First-principles data

When Ga$_{2}$AlNAs$_{2}$ (P3m1, trigonal) is calculated with GGA-PBEsol, the volume per atom is 18.3 A^3/atom.

We ran rev-vdW-DF2 on B2O3 (R-3c) (+2% biaxial strain in the (0001) plane) and found that its volume per atom is 10.4 A^3/atom. When unstrained B2O3 (P3121) is measured, the volume is 9.05 Å³/atom (diffraction).